Compound	Space group	Case	measured	Functional	Remark	Result
Ca₂MgPt₄Ge₃	P4̄m2, No. 115	-	-	DFT-HSE06	-	formation enthalpy -0.9 eV/atom
MnTaNb	P3m1	-	-	DFT-PBEsol	-	θD^el 342.4 K
molybdenum diarsenide	C2/m, No. 12	-	a = 9.07, b = 3.3, c = 7.73 Å (powder, X-ray diffraction, on the paper's own axes)	DFT-r2SCAN	-	unit-cell edge length a 9.073 angstrom; lattice parameter b 3.327 angstrom; unit-cell parameter c 7.744 angstrom; density ρ 8.014 g/cc; mean nearest-neighbor separation 2.545 angstrom; β (conventional cell) 119.4 deg
lead iron tantalate	Pmm2, No. 25	+2% [001] uniaxial strain	-	PBEsol+DMFT	not the ground state	largest lasting magnetic moment of any d shell in the paramagnetic regime 4.678 Bohr magnetons; largest instantaneous d-electron local moment 4.707 Bohr magnetons
MnIr₂Ge	Fm3̄m, No. 225	-	-	rSCAN	-	magnetic moment per atom 1.3 μ_B/atom
CrPt₁₂Sn₃	P4/mmm, No. 123	lattice fixed to that of CrNi₁₂Sn₃	-	DFT-r2SCAN	-	magnetic moment per atom 0.2 μ_B/atom
GaAl₂P₃	Cc, No. 9	+2% [100] uniaxial strain	-	GFN1-xTB (tight binding)	-	mean atomic volume 22 Å^3/atom
Ag₂Al₂S₃Te	C2, No. 5	uniaxial [001] strain of +1.6%, laterally clamped	-	DFT-r2SCAN	-	strain-induced change in total energy 1.476 meV/atom; applied uniaxial stress (σ > 0 for tension) 1.301 GPa
AmP	R-3m	-	-	DFT-r2SCAN	not the ground state; doubtful	maximum phonon frequency at Γ (simulation cell) 220.9 1/cm
ScPdSn₂	P4/nmm, No. 129	-	-	optPBE-vdW	doubtful: it includes the strain energy of another functional's geometry	formation enthalpy -0.6 eV/atom
Sr₂ZrPt₃Sb₄	P4̄m2, No. 115	under biaxial strain of -1.2% in the (001) plane	-	CHGNet 0.3.0 (machine-learned potential)	doubtful: it relaxed to a cell whose proportions differ from the given one's by over 8%	strain-induced change in total energy 1.741 meV/atom; half-trace of the in-plane stress tensor (compression negative) -1.113 GPa
CdPb4SeTe4	Imm2	-	-	SevenNet-l3i5 (machine-learned potential)	-	mean atomic volume 34 Å^3/atom
MgPbZn₂Se₄	I4̄2m, No. 121	-	-	AM05	-	mean atomic volume 27 Å^3/atom
FeCo₃	I4/mmm, No. 139	-	-	DFT-r2SCAN	-	magnetic moment per atom 2.0 μ_B/atom
lead metastannate	I4/mcm, No. 140	under biaxial strain of +1.5% in the (001) plane	unstrained PbSnO3 (Fd-3m): band gap = 2.8 eV (powder, UV-vis diffuse reflectance)	DD-PBE0	-	calculated minimum direct energy gap 3.251 eV
VTi₂Si₃C₆	P3m1, No. 156	-	-	DFT-r2SCAN	-	density ρ 3.658 g/cc; mean nearest-neighbor separation 1.922 angstrom; unit-cell edge length a 3.166 angstrom; unit-cell parameter c 15.85 angstrom; average nearest-neighbor distance at the 4-coordinate V site 1.954 angstrom
Ba₃Sr₃Pb₂SbGe₃	C2, No. 5	+2% equibiaxial strain in (010), other strain components zero	-	SevenNet-l3i5 (machine-learned potential)	-	strain-induced change in total energy 5.593 meV/atom; half-trace of the in-plane stress tensor (compression negative) 1.189 GPa
NaGaTe₂	Cccm, No. 66	-	-	DFT-PBEsol	doubtful: the gap is so narrow that the bands may be inverted	me* 0.39 mₑ
Mg₂Ir₃Ga	R3̄m, No. 166	-	-	SevenNet-l3i5 (machine-learned potential)	-	shear modulus (VRH average) 47.69 GPa; polycrystalline Young's modulus (Hill) 131.3 GPa; elastic stiffness coefficient c11 277.8 GPa; elastic stiffness coefficient c12 171.4 GPa; elastic stiffness coefficient c13 115.1 GPa; elastic stiffness coefficient c33 255.6 GPa
C2HgN2Se2	P21/c	-	-	optB88-vdW	-	mean atomic volume 22 Å^3/atom
ZrVCu₂Ga₄	P4mm, No. 99	-	-	DFT-PBEsol	without LO-TO splitting	highest Γ-point phonon frequency 267 1/cm
Cu₂InAlS₂Se₂	P1, No. 1	under an applied pressure of 3 GPa	-	rSCAN	-	calculated minimum direct energy gap 1.092 eV
NbW2AlC2	P63/mmc	-	-	DFT (LDA)	doubtful: the average over energy may be far from the value at the Fermi level itself, and can even change the other way	density of electronic states g(E) within roughly 0.4 eV on either side of the Fermi level 0.520 states/eV per atom
CdIn₄P₄S	R3m, No. 160	under biaxial strain of +1% in the (0001) plane	-	PET-OMat-S (machine-learned potential)	-	mean atomic volume 27 Å^3/atom
B₄AlP₃As₂	Imm2, No. 44	-	-	DFT-r2SCAN	-	me* 0.46 mₑ
MnAu₄Mg₃	I4/mmm, No. 139	-	-	DFT-PBEsol	-	magnetic moment per atom 0.5 μ_B/atom
Ba₃Ga₄Ge₂	C2/m, No. 12	-	-	DFT-r2SCAN	-	calculated band gap 0.0 eV
C₄H₁₂F₄O₂S₂Sn₂	P1̄, No. 2	under an applied pressure of 4.5 GPa	-	rVV10	-	lowest ω_opt(Γ) (< 0 if imaginary) 66.31 1/cm
C₆H₉N₃S₂	P2₁, No. 4	under biaxial strain of +1.5% in the (001) plane	-	OFR2	doubtful	directionally averaged hole effective mass (harmonic mean) 4.844 mₑ
TaRhNi₄	F4̄3m, No. 216	under biaxial strain of -1% in the (111) plane	-	DFT-PBEsol	-	mean atomic volume 12 Å^3/atom
zinc aluminate spinel	-	under biaxial strain of +1.2% in the (111) plane	-	evGW0@PBEsol	-	calculated band gap 6.6 eV
HfMnGaC	P6̄m2, No. 187	-	-	MACE-MPA-0 (machine-learned potential)	-	formation enthalpy -0.4 eV/atom